At the optB86b-vdW+U+SOC level, gadolinium oxychloride in P4/nmm (+1.5% uniaxial deformation along [001]) shows a maximum local spin moment of 6.803 Bohr magnetons and a max. abs. orbital moment on a single atom of 0.009 Bohr magnetons.
According to r2SCAN meta-GGA, Al$_{3}$MnNi$_{2}$Y$_{3}$ in P$\bar{6}$2m (uud spin arrangement) has a net spin moment of 0.13 μ_B/atom.
According to HSEsol, ZnPb$_{3}$Te$_{4}$ in P$\bar{4}$3m has a calculated E$_{g}$ (direct) of 1.244 eV and a median of the energy distribution of optical transitions of 3.741 eV.
According to SevenNet-l3i5 (machine-learned potential), GaKSiS$_{4}$ in I$\bar{4}$ has a modulus of rigidity (Hill average) of 11.71 GPa, a modulus of elasticity (Hill average) of 29.91 GPa, an elastic stiffness coefficient c$_{11}$ of 46.57 GPa, an elastic stiffness coefficient c$_{12}$ of 13.42 GPa, an elastic stiffness coefficient c$_{13}$ of 14.79 GPa and an elastic stiffness coefficient c$_{33}$ of 27.83 GPa.
At the HSE12s level, Ga3BPAs2Sb in P1 shows a calculated E$_{g}$ (direct) of 1.110 eV.
At the PET-OMat-S+D3(BJ) (machine-learned potential) level, ZnNa$_{2}$SiTe$_{4}$ in I$\bar{4}$ shows an atomic volume of 30.9 Å³ per atom.
At the DFT (PBEsol) level, HfTaMn2 in Cmmm shows an atomic volume of 14.4 Å³ per atom.
At the vdW-DF-cx level, AlPtCoTi in F$\bar{4}$3m shows an electronic density of states near the Fermi level (within about 0.2 eV) of 0.884 states/eV per atom, an average v$_{F}$ of 2.261 10⁵ m/s, a near-E$_{F}$ spin polarization of -14.52 % and a maximum local spin moment of 1.128 Bohr magnetons.
At the DFT (PBEsol) level, V$_{2}$AuScO$_{7}$ in C2 shows a ΔE$_{f}$ of -2.31 eV/atom.
In experiments on unstrained Fe3Se4 (C2/m), the volume is 17.70 Å³/atom (diffraction). According to PET-OMat-S (machine-learned potential), triiron tetraselenide in C2/m (-1% uniaxial deformation along [100]) has an atomic volume of 16.4 Å³ per atom.
According to r2SCAN meta-GGA, OsCdH$_{6}$ in R$\bar{3}$ has a density of 7.792 g/cm³, a mean nearest-neighbour distance of 1.748 Å, a unit cell dimension a of 4.199 Å, a lattice constant c of 12.92 Å and a mean first-shell distance at the H site of 1.709 Å.
According to HSE06 hybrid DFT, Sr2IrGa2 in C2/m has an electronic density of states near the Fermi level (within about 0.2 eV) of 0.506 states/eV per atom.
At the r2SCAN meta-GGA level, ZnPt$_{2}$Ge$_{2}$ in P$\bar{3}$m1 (P = 4 GPa) shows an electronic density of states near the Fermi level (within about 0.2 eV) of 0.381 states/eV per atom.
According to PET-OMat-S (machine-learned potential), AuCu4In in Cmmm has a ΔE$_{f}$ of -0.02 eV/atom.
At the TM level, IrPt$_{9}$Mg$_{2}$ in P4/mmm (remark: doubtful) shows a maximum local spin moment of 0.001 Bohr magnetons.
At the PET-OMat-S (machine-learned potential) level, Pt$_{3}$Ru$_{4}$ in I4/mmm shows a bulk modulus of 264 GPa.